DFT results

* trigonal Ti6Al2O in P-3m1: SevenNet-0 (machine-learned potential) (remark: doubtful: the cell is unstable against strain in DFT) elastic stiffness constant C44 35.40 GPa, Poisson's ratio (Voigt–Reuss–Hill average) 0.365, longitudinal wave velocity of the polycrystalline aggregate 6.545 km s⁻¹, vt (polycrystal) 3.019 km s⁻¹, Debye characteristic temperature from elastic data 409.6 K
* Mo2RuAl5 in P4/mmm: PBEsol a-axis lattice constant 3.790 Å, unit-cell parameter c 8.172 Å
* rhombohedral zinc oxide in R3m, Va_Zn^{0} (site 2 of 3), supercell of 24 atoms: HSE06 computed largest gap near EF 1.718 eV, computed energy of the lowest unoccupied state relative to the highest occupied state 0.185 eV, total magnetic moment per cell 2 μ_B, largest local magnetic moment (spin contribution) 0.521 μ_B [experiment: undoped ZnO (phase not stated): band gap = 3.2 eV (near room temperature)]
* trigonal Ta2W3Mo4 in P-3m1: HSE06 (remark: doubtful: it includes the strain energy of another functional's geometry) formation enthalpy -0.14 eV/atom
* LaYNi4Ga2 in P-6m2, Cu substituting for Ni (next to 3 Ga, 1 La, 3 Ni and 3 Y), 1 in 16: PBEsol DOS within ~0.4 eV of EF 0.622 states/eV per atom
* trigonal dimolybdenum carbide in P-31m, Mg_Mo, substitution level 1/18: PBEsol DOS within ~0.4 eV of EF 0.570 states/eV per atom
* monoclinic ordered Ba0.2Sr0.8O (010) in C2/m, 5.5 Å thick layer: r2SCAN computed band gap Eg 1.52 eV
* monoclinic ordered Mg0.25Zn0.75CN2 in C2: HSE06 energy of mixing ΔE_mix (reference states: ZnCN2 and MgCN2, both in space group I-42d) 0.508 meV per atom
* alpha-quartz GeO2 in P3121, Ni substituting for Ge, 1 in 9: LDA (remark: doubtful: it includes the strain energy of another functional's geometry) energy of substitution 5.59 eV
* monoclinic Ba2ZnO3 in C2/c: PBEsol formation enthalpy -2.33 eV/atom
* tetragonal Hf2VZn (110) in P4/mmm, 6.9 Å thick layer: PBEsol (remark: doubtful) DOS within ~0.2 eV of EF 1.214 states/eV per atom, spin polarisation of the electronic states near the Fermi level -0.10 %, largest local magnetic moment (spin contribution) 1.417 μ_B
* oP10-iron tetraboride (010), 7.9 Å thick layer: PBEsol computed band gap Eg 0.00 eV [experiment: bulk FeB4 (Pnnm): band gap = 0 eV (a metal, no gap)]
* monoclinic MnVSe3 in Pm, Va_Se^{0} (next to 3 Mn and 1 V), relative to the pure elements, supercell of 30 atoms: r2SCAN (remark: doubtful: it includes the strain energy of another functional's geometry) defect formation enthalpy ΔHf 1.49 eV
* LiNbO3-type MgTiO3 in R3c, Cd substituting for Ti, 1 in 8: HSE06 computed largest gap near EF 3.300 eV, computed energy of the lowest unoccupied state relative to the highest occupied state 1.399 eV, total magnetic moment per cell 2 μ_B, largest local magnetic moment (spin contribution) 0.389 μ_B [experiment: undoped MgTiO3 (R-3): band gap = 3.7 eV (298 K)]
* Mg2Rh3In in P4/mmm, (110) surface, 4.4 Å film: PBEsol DOS within ~0.2 eV of EF 1.411 states/eV per atom
* monoclinic ordered Sc1.5Al1.5NO3 in C2/m, Va_Sc^{0} (6-fold site), supercell of 28 atoms: PBEsol+SOC (remark: doubtful: the moment doesn't fit the electron count, so bands are partly filled on this k-mesh) total magnetic moment per cell 2.094 μ_B, largest local magnetic moment (spin contribution) 0.514 μ_B, largest single-atom μ_orb (magnitude) 0.000 μ_B
* monoclinic MoVPtWSe8 in P2: rev-vdW-DF2 (remark: doubtful: the cell and its end members may not have kept one structure) energy of mixing ΔE_mix (reference states: MoVPt2Se8 and MoVW2Se8, both in space group P2) 22.96 meV per atom
* CsKMgPb in Ama2, Ba substituting for K, 1 in 8: r2SCAN energy of substitution -0.26 eV
* 2H-WTe2 in P63/mmc, Mg substituting for W, 1 in 8: r2SCAN computed energy of the lowest unoccupied state relative to the highest occupied state 0.000 eV
* monoclinic CaScCuSe3 in P21/m: PBEsol (remark: doubtful: the gap is so narrow that the bands may be inverted) effective mass of electrons 0.46 m_0
* monoclinic Si4C3Sn in Cm: optB88-vdW DOS within ~0.4 eV of EF 0.116 states/eV per atom
* orthorhombic Mg2ZnS2Se (100) in Cmc21, 17.9 Å thick layer: LDA computed lowest direct bandgap 2.537 eV
* monoclinic Hf2TiNbSi8 in Pm, Sc_Hf (site 1 of 2), substitution level 1/4: rev-vdW-DF2 DOS within ~0.4 eV of EF 0.327 states/eV per atom
* cubic ScNi4Au in F-43m: r2SCAN formation enthalpy -0.38 eV/atom
* rhombohedral ordered Sn2.5Si0.5N4 in R-3m: SOGGA V/N 12.3 Å3/atom
* monoclinic Ag3Sn4 in C2/m: r²SCAN+SOC DOS within ~0.2 eV of EF 0.367 states/eV per atom
* hexagonal CaIn2 (11-20) in P63/mmc, 9.7 Å thick layer: r2SCAN mean distance to the closest neighbouring atom 3.059 Å, separation of the film's two opposite outermost atomic planes 7.747 Å, minimum interatomic distance 2.949 Å
* Sc2Co3Al in R-3m: r2SCAN a-axis lattice constant 5.036 Å, unit-cell parameter c 11.44 Å
* tetragonal MoFeRh14 in P4/mmm, Fe_Rh^{0} (site 4 of 5), supercell of 32 atoms: PBEsol (remark: doubtful) total magnetic moment per cell 7.66 μ_B
* hexagonal Pt3Al2 in P63/mmc: PET-OMat-S (machine-learned potential) shear modulus (VRH average) 68.20 GPa, isotropic Young's modulus in the Voigt–Reuss–Hill (VRH) scheme 178.1 GPa, elastic stiffness constant C11 320.4 GPa, elastic stiffness constant C12 117.4 GPa, elastic stiffness constant C13 81.15 GPa, elastic stiffness constant C33 211.9 GPa
* tetragonal Ti5CuNi2 in I4/mmm: LDA V/N 13.4 Å3/atom
* hexagonal barium oxide in P63/mmc: r²SCAN+D3(BJ)-ATM V/N 24.7 Å3/atom